## PbSiBiSb in R3m, #160
DFT-LDA results
remark: without LO-TO splitting
ω_max(Γ): 379 1/cm

## Ga3LuO6 in R3, #146
SCAN results
calculated Eg (direct): 3.387 eV

## GaAlAs2 in P3m1, #156, +1.5% biaxial strain in the (0001) plane
GGA-PBEsol results
remark: doubtful
d_max from As to its first coordination shell: 2.489 Å

## PbZnSeTe in P3m1, #156
RPBE results
formation energy: -0.42 eV atom⁻¹

## W3MoS8 in P-6m2, #187, -0.75% biaxial strain in the (0001) plane
HSE06@PBE results
calculated Eg (direct): 2.177 eV
measured: Mo0.25W0.75S2 (alloy, P63/mmc): band gap = 2.27 eV (1 layer, 300 K, scanning tunnelling spectroscopy)

## LiAlO2 in P63/mmc, #194
DFT-LDA results
ρ_calc: 2.875 g/cm3
mean distance to the closest neighbouring atom: 1.780 Å
length of lattice vector a: 2.848 Å
unit-cell parameter c: 10.84 Å
average Al-site bond length (6 nearest neighbors): 1.911 Å
measured: LiAlO2 (γ, P41212): density = 2.56 g/cm³ (theoretical density)

## MgCdCl4, 2D form
r²SCAN+D3(BJ) results
CBM depth below vacuum: 3.21 eV

## ilmenite-type LiAsO3 in R-3, -1.6% biaxial strain in the (0001) plane
GGA-PBEsol results
static dielectric constant κ: 9.9

## Bi2GaInSe6 in P-6m2, #187
MACE-MPA-0 (machine-learned potential) results
formation energy: -0.37 eV atom⁻¹

## LiAuSb in P4/nmm, #129, -3% biaxial strain in the (100) plane
BLYP results
density of states within about 0.2 eV of the Fermi energy: 0.594 states/eV per atom
E_strained − E_unstrained: 6.580 meV/atom
mean biaxial stress (tension positive): -1.587 GPa

## WMoTe4 in P21/m, #11
PBE+D3(BJ) results
length of lattice vector a: 6.297 Å
length of lattice vector b: 3.472 Å
unit-cell parameter c: 13.35 Å
ρ_calc: 9.015 g/cm3
mean distance to the closest neighbouring atom: 2.732 Å
β (conventional cell): 94.20 degrees

## Al2PSb in R3m, #160
PET-OMat-S (machine-learned potential) results
K0: 59 GPa

## HfZrO4 in Pc, #7, +2% biaxial strain in the (010) plane
GGA-PBEsol results
reciprocal of the direction-averaged inverse hole effective mass: 1.808 m₀
E_strained − E_unstrained: 11.47 meV/atom
mean biaxial stress (tension positive): 8.600 GPa

## BiOF in R-3m, #166, -1.2% biaxial strain in the (0001) plane
HSE06@PBE results
calculated energy gap: 4.13 eV
measured: unstrained BiOF (P4/nmm): band gap = 3.6 eV (direct)

## TiSi2 in Fm-3m
GGA-PBE results
average volume per atom: 17.5 Å^3/atom
measured: TiSi2 (Fddd): volume = 14.14 Å³/atom (diffraction)

## Sn2BiNbO6, 2D form, +1.6% biaxial strain in its plane
r²SCAN results
CBM depth below vacuum: 2.81 eV

## CuPt-ordered InAlP2 in R3m, #160
GW (G0W0 from PBE) results
calculated energy gap: 2.08 eV
measured: Al0.5In0.5P (alloy, F-43m): smallest direct gap = 2.61 eV (film, 6e+17 carriers per cm³, p-type cladding layer in laser structure, photoreflectance)

## NaAlAsI in Fmmm, +0.5% biaxial strain in the (010) plane
HSE06@PBE results
calculated energy gap: 1.81 eV

## cubic double perovskite Ba2BiSbO6, -1.2% biaxial strain in the (001) plane
HSE06@PBE results
calculated Eg (direct): 4.040 eV

## Sb2S3, 2D form
BLYP results
CBM depth below vacuum: 4.92 eV

## Au2In in P63/mmc, #194, at 5 GPa
PET-OMat-S (machine-learned potential) results
average volume per atom: 18.8 Å^3/atom

## CoAgAl2 in P4/mmm, #123, -3.6% biaxial strain in the (001) plane
GGA-PBEsol results
(001) out-of-plane strain: 5.907 %

## MoPAs in Cmc21, #36
GGA-PBE results
formation energy: -0.41 eV atom⁻¹

## chalcopyrite ZnGeAs2
BLYP results
remark: without LO-TO splitting
ω_max(Γ): 243 1/cm
measured: highest zone-centre phonon = 276 cm⁻¹ (room-temperature micro-Raman)

## α-Sn in Fd-3m
PBE+D3(BJ) results
average volume per atom: 35.5 Å^3/atom
measured: volume = 34.19 Å³/atom (diffraction)

## Ag2Cd in Immm, #71, -2.4% biaxial strain in the (001) plane
PET-OMat-S (machine-learned potential) results
E_strained − E_unstrained: 7.512 meV/atom
mean biaxial stress (tension positive): -2.494 GPa

## Ni2NF in P-4m2, #115
GGA-PBEsol results
length of lattice vector a: 2.682 Å
unit-cell parameter c: 5.565 Å
ρ_calc: 6.237 g/cm3
mean distance to the closest neighbouring atom: 1.869 Å

## Ta2Nb2AsP3 in C2, +2% uniaxial strain along [100], other dimensions held
DFT-LDA results
remark: doubtful
density of states within about 0.2 eV of the Fermi energy: 0.107 states/eV per atom

## NbTaW2 in P4/mmm, #123
GGA-PBEsol results
ρ_calc: 16.14 g/cm3
mean distance to the closest neighbouring atom: 2.778 Å
length of lattice vector a: 4.538 Å
unit-cell parameter c: 3.204 Å
average Nb-site bond length (8 nearest neighbors): 2.778 Å

## HfSn3O8 in Pmmm, #47, +1.5% shear strain between [100] and [001]
GGA-PBE results
remark: doubtful: the differences between the cells may be largely numerical noise or rounding
reciprocal of the direction-averaged inverse hole effective mass: 1.600 m₀

## La2BiAlO6 in P4/mmm, #123
GGA-PBEsol results
remark: doubtful
density of states within about 0.2 eV of the Fermi energy: 0.300 states/eV per atom

## K2Mn2O3 in P21/c, #14
DFT-LDA results
magnetization M: 1.43 μB/atom